Computed values

formula  space group  case  experiment  method  remark  result
TiNbCrN3  Imm2  -  -  TPSS  -  mean density of states in a window of roughly ±0.2 eV centred on EF 0.529 states/eV per atom; degree of spin polarisation around EF 19.17 %; highest spin magnetic moment among all atomic sites 2.379 μ_B
SrZrPt2Bi2  R3m  (0001) biaxial strain, ε = +1.5%  -  RPBE  -  mean density of states in a window of roughly ±0.2 eV centred on EF 0.093 states/eV per atom
CuHfTiBi3  Pmm2  -  -  DFT (PBEsol)  -  mean density of states in a window of roughly ±0.2 eV centred on EF 0.707 states/eV per atom
MnPtSb  F-43m  -  ordered moment 4.02 μB (for Mn, XMCD sum rules)  r2SCAN meta-GGA  -  mean density of states in a window of roughly ±0.2 eV centred on EF 0.302 states/eV per atom; ⟨vF⟩ 8.129 10⁵ m/s; degree of spin polarisation around EF 42.19 %; highest spin magnetic moment among all atomic sites 4.121 μ_B
MnFe2Ni  C2/m  -  -  DFT (PBEsol)  doubtful  mean density of states in a window of roughly ±0.2 eV centred on EF 1.519 states/eV per atom; ⟨vF⟩ 2.360 10⁵ m/s; degree of spin polarisation around EF -11.83 %; highest spin magnetic moment among all atomic sites 1.461 μ_B
Co2HfSi2  I4/mmm  -  -  PW91  -  mean density of states in a window of roughly ±0.2 eV centred on EF 0.506 states/eV per atom
ScTiCu2  Pm  at the lattice parameters of ScZrCu2  -  PW91  -  mean density of states in a window of roughly ±0.2 eV centred on EF 0.979 states/eV per atom; ⟨vF⟩ 1.732 10⁵ m/s
AuAlO2  I4mm  at 8 GPa  -  r2SCAN+rVV10  -  mean density of states in a window of roughly ±0.2 eV centred on EF 0.363 states/eV per atom; ⟨vF⟩ 3.368 10⁵ m/s
Ni2GeSi  Pmm2  -  -  DFT (PBEsol)  -  mean density of states in a window of roughly ±0.2 eV centred on EF 0.321 states/eV per atom; ⟨vF⟩ 5.722 10⁵ m/s
CoPdNi  P3m1  -  -  PW91  -  mean density of states in a window of roughly ±0.2 eV centred on EF 1.187 states/eV per atom; ⟨vF⟩ 3.097 10⁵ m/s; degree of spin polarisation around EF -71.39 %; highest spin magnetic moment among all atomic sites 1.857 μ_B
cubic antiperovskite Fe3ZnC  -  +1.6% biaxial strain parallel to (001), zero out-of-plane strain  -  DFT (PBEsol)  -  mean density of states in a window of roughly ±0.2 eV centred on EF 0.717 states/eV per atom; degree of spin polarisation around EF -73.84 %; highest spin magnetic moment among all atomic sites 1.477 μ_B; E_strained − E_unstrained 9.386 meV atom⁻¹; average in-plane normal stress (+ tensile, − compressive) 8.708 GPa
MnPtPdNi  Pmmm  -  -  r2SCAN meta-GGA  -  mean density of states in a window of roughly ±0.2 eV centred on EF 0.590 states/eV per atom; ⟨vF⟩ 4.380 10⁵ m/s; degree of spin polarisation around EF -36.60 %; highest spin magnetic moment among all atomic sites 4.000 μ_B
RuCo  Cm  -  -  DFT (PBEsol)  -  mean density of states in a window of roughly ±0.2 eV centred on EF 1.287 states/eV per atom; degree of spin polarisation around EF 0.00 %; highest spin magnetic moment among all atomic sites 0.651 μ_B
Cu6InSn  P4/mmm  on the lattice of Ag6InSn  -  LDA (VWN)  doubtful  mean density of states in a window of roughly ±0.2 eV centred on EF 0.413 states/eV per atom
GeSi3C3Sn  P3m1  -  -  DFT (PBE)  -  mean density of states in a window of roughly ±0.2 eV centred on EF 0.162 states/eV per atom
La2RuAlO6  P4/mmm  at a pressure of 4 GPa  -  DFT (PBEsol)  -  mean density of states in a window of roughly ±0.2 eV centred on EF 0.285 states/eV per atom; degree of spin polarisation around EF 1.45 %
WC-type NbN  -  -  -  vdW-DF-cx  -  mean density of states in a window of roughly ±0.2 eV centred on EF 0.112 states/eV per atom
AgCu2Sn  F-43m  at a pressure of 16 GPa  -  r2SCAN+rVV10  -  mean density of states in a window of roughly ±0.2 eV centred on EF 0.187 states/eV per atom; ⟨vF⟩ 14.01 10⁵ m/s
Pb4Sb2O  I4/mmm  -  -  LAK  doubtful  mean density of states in a window of roughly ±0.2 eV centred on EF 0.062 states/eV per atom
PtCu3  R-3m  -  -  DFT (PBE)  -  mean density of states in a window of roughly ±0.2 eV centred on EF 0.341 states/eV per atom; ⟨vF⟩ 8.538 10⁵ m/s
MnFeNi6  P4/mmm  -  -  r2SCAN meta-GGA  -  mean density of states in a window of roughly ±0.2 eV centred on EF 0.452 states/eV per atom; degree of spin polarisation around EF -39.72 %; highest spin magnetic moment among all atomic sites 3.522 μ_B
TaSTe  R3m  -  -  r2SCAN+rVV10  -  mean density of states in a window of roughly ±0.2 eV centred on EF 0.925 states/eV per atom; ⟨vF⟩ 2.184 10⁵ m/s
WMoRu5Ir  Amm2  -  -  BLYP  -  mean density of states in a window of roughly ±0.2 eV centred on EF 0.851 states/eV per atom
RuNbN2  P3m1  at 3 GPa  -  SCAN  -  mean density of states in a window of roughly ±0.2 eV centred on EF 0.377 states/eV per atom; ⟨vF⟩ 5.618 10⁵ m/s